Calculations on a tin dopant on a sulfur site (4-fold site) in AgAlS₂ (P3m1) (sublattice concentration 1/18) with r2SCAN yield a total magnetization of the cell of 2 μB and a maximum local spin moment of 0.383 μB.
Calculations on neutral antisite arsenic on the iron sublattice in SrFeRhAs₂ (I4̄m2) (25-site supercell, all Δμ = 0 relative to the elemental phases) with MS-B86bl (remark: doubtful: it includes the strain energy of another functional's geometry) yield an E_f of 1.2 eV.
Measurements on GaN (hexagonal) find a band gap of 3.4 eV (298 K, direct, approximate). Calculations on NaCl-type GaN with AM05 yield a computed largest gap near E_F of 0.624 eV and a computed ε(lowest unoccupied) − ε(highest occupied) of 0.624 eV.
With PBEsol, we obtain for Hf₃Nb₂C₃N₂ (I4/mmm) an average volume per atom of 11 Å3/atom.
With PBEsol, we obtain for PtPd₂Al (I4/mcm) an average volume per atom of 14 Å3/atom.
Calculations on a neutral strontium vacancy (site 2 of 2) in Sr₃NbAl₂O₉ (P3̄m1) (45-site supercell, all Δμ = 0 relative to the elemental phases) with r2SCAN yield an E_f of 9.6 eV.
With HSE06, we obtain for the (010) Sc₄SbBi₃ surface (P2/c) (thickness t = 8.3 Å) a computed band gap E_g of 0.0 eV.
Calculations on Y₅AgSe₄ (C2/m) with r2SCAN yield a mean Se–neighbor distance (6 nearest neighbors) of 2.907 Å.
Calculations on Mg4Ni3Cu (C2/m) with r2SCAN yield a near-Fermi-level density of states (DOS, window half-width ≈ 0.4 eV) of 0.490 states/eV per atom.
With r2SCAN, we obtain for HfTa₂Nb₃C₆ (P3m1) a near-Fermi-level density of states (DOS, window half-width ≈ 0.4 eV) of 0.312 states/eV per atom.
With HSE06, we obtain for Ca₂RuSi₂ (C2/m) a near-Fermi-level density of states (DOS, window half-width ≈ 0.2 eV) of 0.380 states/eV per atom.
Calculations on a bismuth dopant on an indium site in wolframite InNbO₄ (sublattice concentration 1/4) with r2SCAN yield a ΔE_sub of 1.7 eV.
Calculations on the (112̄0) Cs₃K₂AuAs₂ surface (R3̄m) (thickness t = 6.0 Å) with HISS (remark: doubtful: the result may have an error that comes from the set-up or the analysis) yield an electron affinity of 1.1 eV.
Calculations on a germanium dopant on a thallium site in TlGaF₆ (R3̄) (sublattice concentration 1/4) with r2SCAN (remark: doubtful) yield a total magnetization of the cell of 0.407 μB and a maximum local spin moment of 0.035 μB.
Calculations on a neutral scandium vacancy (site 2 of 2) in LiSc₂TaO₆ (R3) (supercell of 70 atoms) with optB86b-vdW yield a total magnetization of the cell of 3 μB and a maximum local spin moment of 0.597 μB.
Measurements on Sc2Sb (P4/nmm) find a volume of 23.09 Å³/atom (293 K, diffraction). With r2SCAN, we obtain for Sc₂Sb (P4/nmm) an average volume per atom of 23 Å3/atom.
With r2SCAN, we obtain for a neutral rhodium vacancy in cubic perovskite ScRh₃B (supercell of 35 atoms) a near-Fermi-level density of states (DOS, window half-width ≈ 0.4 eV) of 0.479 states/eV per atom.
With PBEsol, we obtain for HoRu₂Ge₂ (I4/mmm) a net spin moment of 0.7 Bohr magnetons per atom.
With PBEsol, we obtain for a neutral krypton interstitial in Sr₂FeO₃ (Immm) (supercell of 30 atoms) a near-Fermi-level density of states (DOS, window half-width ≈ 0.4 eV) of 0.409 states/eV per atom, a spin polarization around the Fermi energy of -85.78 %, a total magnetization of the cell of 14 μB and a maximum local spin moment of 3.022 μB.
Calculations on the (101̄0) Sc₃Ru₂Ir surface (P3̄m1) (thickness t = 7.8 Å) with vdW-DF yield a near-Fermi-level density of states (DOS, window half-width ≈ 0.2 eV) of 0.676 states/eV per atom.
Calculations on Mg6S5Se (C222) with r2SCAN yield an average volume per atom of 23 Å3/atom.
Calculations on the (110) ScRuNiZn surface (F4̄3m) (thickness t = 4.3 Å) with OFR2 yield a computed band gap E_g of 0.0 eV.
Calculations on In substituting for Ga (next to 4 As) in Ga3Al3P4As2 (P-4m2) (1 in 12) with PBEsol yield a ΔE_sub of 0.5 eV.
Calculations on the (100) MgTi₂Ir₂ surface (P4/mbm) (thickness t = 11.1 Å) with PBEsol yield a computed band gap E_g of 0.0 eV.